Calculated properties

Crystal; Space group; Case; Functional; Remark; Result; experiment
CuTi; R-3m, #166; -; EAM (force field); doubtful: it relaxed to a cell whose proportions differ from the given one's by over 8%; θD from elastic constants 294.7 K; Cu0.5Ti0.5 (alloy, amorphous): Debye temperature 326 K (calorimetric, melt-spun ribbon, from low-temperature T^3 term, pulse calorimetry)
AsB₃PSb; Cm, #8; -; PET-OMat-S (machine-learned potential); without LO-TO splitting; highest phonon wavenumber at q = 0 (without LO–TO splitting) 752 cm^-1; -
Au₂PdSn; Fm-3m, #225; -; PET-OMat-S (machine-learned potential); -; minimum optical phonon frequency ω_min at the Γ point (imaginary modes negative) 82.23 cm^-1; -
Al4HfZrC5; R3m; +3% biaxial strain in the (0001) plane; r²SCAN; -; "electronic density of states near the Fermi level (within about 0.4 eV) 0.142 states/eV per atom; strain energy per atom 30.51 meV/atom; mean biaxial stress (tension positive) 13.07 GPa"; -
MoSi₆W₂; Fmmm, #69; uniaxial strain ∥ [001]: -1.5%; MACE-MPA-0 (machine-learned potential); -; "strain energy per atom 5.324 meV/atom; uniaxial stress (tension positive) -8.434 GPa"; -
I₂InNaO₆; Pc, #7; -0.75% (001) biaxial strain; PBEsol; -; calculated energy gap 0.8 eV; -
N₂TiW; R-3m, #166; -; PBEsol; -; electronic density of states near the Fermi level (within about 0.2 eV) 0.520 states/eV per atom; -
CoRu; R-3m, #166; -; PBEsol; not the ground state; net magnetic moment μ 0.5 μ_B/atom; -
CoF₆Ti; Fm-3m, #225; -; HSE06; not the ground state; net magnetic moment μ 0.4 μ_B/atom; -
AuNPTl; R3m, #160; P = 3 GPa; SevenNet-l3i5 (machine-learned potential); -; V/N 19 Å³/atom; -
AuZn2; I4/mmm; -; PET-MAD-S 1.6 (machine-learned potential); -; V/N 15 Å³/atom; -
ordered SnS₀.₂₅Se₀.₇₅; Pm, #6; -; LDA; -; calculated min. direct gap 0.578 eV; SnS0.25Se0.75 (alloy, Pnma): band gap 0.99 eV (77 K)
Rb2Cs2PBr; R-3m; -; PBE; -; minimum optical phonon frequency ω_min at the Γ point (imaginary modes negative) 32.12 cm^-1; -
cubic PbHfO3; Pm-3m; at 5 GPa; rVV10; -; V/N 14 Å³/atom; PbHfO3 (Pbam) at ambient pressure: volume 14.12 Å³/atom (diffraction)
LiNaNbO₆Ta; R3, #146; +2% (10-10) biaxial strain; PBE; -; calculated min. direct gap 3.131 eV; -
Cu₂InO₄Sc; P-3m1, #164; -; PW91; -; calculated min. direct gap 0.993 eV; -
Cd₄Se₃Te₃Zn₂; Cm, #8; uniaxial strain ∥ [010]: -3.6%; PBE; -; "first-shell Zn bond distance (max.) 2.683 Å; mean ε_trans 1.095 %"; -
CrO₆VY₂; P4/mmm, #123; constrained to the Nd₂VCrO₆ lattice; PBE; -; net magnetic moment μ 0.5 μ_B/atom; -
BrINi; R3m, #160; +3% (0001) biaxial strain; rev-vdW-DF2; -; net magnetic moment μ 0.0 μ_B/atom; -
Cd4Te3Se; P-43m; +3% biaxial strain in the (111) plane; LDA; -; "cell parameter a 6.397 Å; density 5.792 g/cc; average nearest-neighbor distance ⟨dNN⟩ 2.712 Å; minimum first-shell distance around Se 2.659 Å; first-shell Se bond distance (max.) 2.680 Å; out-of-plane strain normal to (111) -2.608 %"; -
FeMnNiPt; P4mm, #99; -0.8% (110) biaxial strain; PBEsol; -; "cell parameter a 2.686 Å; lattice parameter c 6.929 Å; density 12.11 g/cc; average nearest-neighbor distance ⟨dNN⟩ 2.506 Å; minimum first-shell distance around Ni 2.455 Å; first-shell Ni bond distance (max.) 2.686 Å"; -
ordered Sn₀.₁Si₀.₉; I-4m2, #119; -; PBEsol; -; "cell parameter a 3.914 Å; lattice parameter c 27.79 Å; density 2.897 g/cc; average nearest-neighbor distance ⟨dNN⟩ 2.383 Å"; -
RuBC; P-6m2; -; PBEsol; -; calculated energy gap 0.0 eV; -
NbS₄W; -; 2D sheet; WC; -; vacuum work function 6.0 eV; -